compound  symmetry  case  functional  energy of formation [eV per atom]  experimental value
C15 YRh2  -  -  DFT-HSE06  -0.82  formation enthalpy = -196 kJ/mol, or -0.678 eV per atom (by direct-synthesis calorimetry)
aluminum bromide (AlBr3)  P21/c  -  BEEF-vdW  -1.14  formation enthalpy = -527 kJ/mol (298 K)
LiLuF4  I41/a  -  LAK  -4.09  -
calcium zinc oxysulfide (CaZnOS)  P63mc  -  MS2  -1.92  -
ferroelectric lithium tantalate  -  -  PBE+D3  -2.76  formation enthalpy = -1416 kJ/mol (rhombohedral, powder, 298 K, oxide melt solution calorimetry with thermochemical cycle)
AsSeI  P21/c  -  r²SCAN+D4  -0.18  -
mullite-type Bi2Fe4O9  -  -  optB88-vdW  -1.45  -
monoclinic zirconia  P21/c  -  BEEF-vdW  -3.44  formation enthalpy = -261.5 kcal/mol (monoclinic, 298 K)
cubic mercuric fluoride  -  -  RPBE  -1.21  formation enthalpy = -422.6 kJ/mol, or -1.46 eV/atom (fluorite (C1), 298.15 K)
orthorhombic gadolinium orthoferrite  -  -  PBE+D3  -2.45  formation enthalpy = -1370 kJ/mol, or -2.83 eV/atom (compiled experimental thermochemistry)
Sr2PbO4-type cadmium stannate  -  -  RPBE  -1.16  -
1T-VSe2  P-3m1  -  DFT-PBEsol  -0.73  -
URu2Si2  I4/mmm  -  revPBE+D3  -0.68  -
B2 ScAl  -  -  LAK  -0.46  -
NbAu2  P6/mmm  -  HSE06, corrected for spin-orbit coupling  -0.19  -
Fe2Mo3O8  P63mc  -  DFT (LDA)  -1.91  -
alpha-Cs3Sb2Cl9  P321  -  rVV10  -1.64  -
lithium metasilicate (Li2SiO3)  Cmc21  -  DFT-HSE06  -2.63  formation enthalpy = -2.8469 eV/atom (298 K)
B2 RhGa  Pm-3m  -  OFR2  -0.66  formation enthalpy = -146 kJ/mol (give or take 0.024, by direct synthesis calorimetry)
CaZn2  Imma  -  optB86b-vdW  -0.33  formation enthalpy = -0.325 eV/atom (298 K)
La3S4  I-43d  -  PBE0  -2.39  formation enthalpy = -401 kcal/mol (298 K)
Ba6Ge25 clathrate  -  -  PBE0  -0.28  -
HfAg  P4/nmm  -  r²SCANh  -0.11  -
Lu5Ge3  P63/mcm  -  HSEsol  -0.90  formation enthalpy = -745 kJ/mol, or -0.965 eV per atom (give or take 0.023, at 298 K)
CaWO4  I41/a  on the r2SCAN structure  RPA  -2.79  formation enthalpy = -2.8418 eV/atom (single crystal, 298 K)
ScRh3  Pm-3m  -  rVV10  -0.62  formation enthalpy = -207 kJ/mol (give or take 0.015, by direct synthesis calorimetry)
silver chromate (Ag2CrO4)  Pnma  -  DFT-r2SCAN  -1.18  formation enthalpy = -731.74 kJ/mol, or -1.0834 eV/atom (298 K)
silicon pyrophosphate (SiP2O7)  Pa-3  -  DFT (LDA)  -2.66  -
α-quartz germanium dioxide  -  -  DFT-PBE  -1.58  formation enthalpy = -132.6 kcal/mol (hexagonal)
NaSb  P21/c  -  HSE06, corrected for spin-orbit coupling  -0.40  formation enthalpy = -66.2 kJ/mol, or -0.343 eV/atom
orthorhombic perovskite NaOsO3  -  -  HSE06, corrected for spin-orbit coupling  -1.26  -
CoPt3  Pm-3m  -  vdW-DF2  -0.06  -